First-principles data

* SnGeSi8 (R3m, #160), +1.5% biaxial strain in the (0001) plane, other dimensions held: PBEsol E_strain 5.508 meV/atom, direction-averaged in-plane stress σip (positive for tension) 2.668 GPa
* Si3Ge2Sn (P3m1, #156), +2.4% biaxial strain in the (0001) plane: PET-OMat-S (machine-learned potential) volume 24.8 A^3/atom
* BaPbTi2O6 (P4/mmm, #123): PBEsol theoretical density 7.253 g/cc, ⟨dNN⟩ 2.129 Å, lattice parameter a 3.947 Å, lattice parameter c 7.881 Å, average of the 12 shortest interatomic distances from the Pb site 2.779 Å
* HfSSe, two-dimensional crystal: PW91 (remark: doubtful) IP 5.74 eV
* Zn2SSe (P-4m2, #115): PET-MAD-S 1.6 (machine-learned potential) ΔE relative to the R3m configuration -2.791 meV/atom
* B13Si2 (R-3m): PBE ΔHf 0.26 eV atom⁻¹
* B4N3P (Pmm2): HSE03 calculated direct band gap 1.885 eV
* Sr2HfSnO6 (P4/mmm, #123): LDA volume 13.2 A^3/atom
* Al2NP (R3m, #160), +1.6% uniaxial strain along [1-100], other dimensions held: BLYP calculated band gap Eg 0.00 eV
* TiPdSi (F222): PBE DOS within ~0.2 eV of EF 0.818 states/eV per atom
* ilmenite-type ZnSnO3 (R-3, #148): PBEsol calculated direct band gap 1.519 eV; vs experiment: optical gap 3.7 eV (at an unstated temperature, by optical absorption)
* MgSnO3 (P4mm): GW (G0W0@PBE) calculated direct band gap 2.956 eV
* WGeSi (Cmcm, #63), -1% biaxial strain in the (010) plane: LAK volume 14.2 A^3/atom
* Ge2STe (Cm): GW (G0W0@PBE) calculated band gap Eg 0.49 eV
* Zr3Ti5Si8 (Pmm2, #25), at 6 GPa: LDA calculated band gap Eg 0.00 eV
* Ni4MgGa (P-6m2, #187), at 10 GPa: revPBE volume 11.9 A^3/atom